Q: What does HSE12 give for Ca2CoNi3 (C2/m, no. 12)?
A: The calculated band gap is 0.00 eV.

Task: estimate the r2SCAN-L result for LaZrAgN (Cmcm, no. 63).
Answer: density of states within about 0.2 eV of the Fermi level 0.584 states/eV per atom

Q: What does DFT-PBEsol give for Co6PtPd (P4/mmm) (+2.4% uniaxial strain along [110])?
A: The lattice constant a is 3.644 Å, the lattice constant c is 7.086 Å, the density is 11.56 g/cm³, the mean distance to the nearest neighbour is 2.539 Å, the shortest distance from Pt to its first shell of neighbours is 2.546 Å and the longest distance from Pt to its first shell of neighbours is 2.606 Å.

Task: estimate the mBJ result for BeIn2SiN4 (I-42m, no. 121).
Answer: mean electron mass 0.27 electron masses

Q: What does DFT (LDA) give for AgF2H (R-3m, no. 166) (+2% (0001) biaxial strain)?
A: The energy relative to the unstrained cell is 0.981 meV/atom and the mean in-plane stress, positive in tension is 0.627 GPa.

Q: What does DFT-r2SCAN give for Cs2NaCrI6 (P-3m1, no. 164)?
A: The energy of formation is -1.42 eV per atom.

Task: estimate the r2SCAN+D3(BJ) result for Sn4S4SeTe3 (P3m1, no. 156) (+1% (0001) biaxial strain).
Answer: density of states within about 0.4 eV of the Fermi level 0.220 states/eV per atom, energy relative to the unstrained cell 1.707 meV/atom and mean in-plane stress, positive in tension 1.049 GPa

Q: What does HSE06+D3 give for cyclohexasulfur (S)?
A: The calculated smallest direct gap is 3.513 eV.

Q: What does DFT-PBEsol give for ScTaCoSi2 (C2/m, no. 12) (+2% (010) biaxial strain)?
A: The density of states within about 0.2 eV of the Fermi level is 0.717 states/eV per atom, the energy relative to the unstrained cell is 9.620 meV/atom and the mean in-plane stress, positive in tension is 5.088 GPa.

Task: estimate the EAM (force field) result for Pd4Ag5 (Immm, no. 71) (+3% (100) biaxial strain).
Answer: energy relative to the unstrained cell 16.21 meV/atom and mean in-plane stress, positive in tension 5.224 GPa

Q: What does DFT-HSE06 give for ZrGeTe4 (Cmc21, no. 36) (at p = 1.5 GPa)?
A: The calculated band gap is 0.64 eV.
When ZrGeTe4 (Cmc21) at ambient pressure is measured, the band gap is 0.5 eV (photoresponse onset).

Task: estimate the PET-OMat-S (machine-learned potential) result for WSi2 (Pnma).
Answer: volume 14.3 Å³ per atom
As measured, WSi2 (I4/mmm) has a volume of 13.48 Å³/atom (diffraction).

Task: estimate the DFT-PBEsol result for H8Co3P2O12 (P21/c, no. 14).
Answer: bulk modulus 75 GPa

Q: What does TPSS give for MoP2 (Cmc21, no. 36) (remark: doubtful: it includes the strain energy of another functional's geometry)?
A: The energy relative to the C2/m structure is -23.73 meV/atom.

Q: What does PBE0 give for LuTaO4 (Cmc21) (+3% uniaxial strain along [001])?
A: The calculated band gap is 5.79 eV.

Q: What does SCAN give for SrPdO3 (P63/mmc, no. 194) (fixed BaPdO3 cell)?
A: The calculated smallest direct gap is 2.137 eV.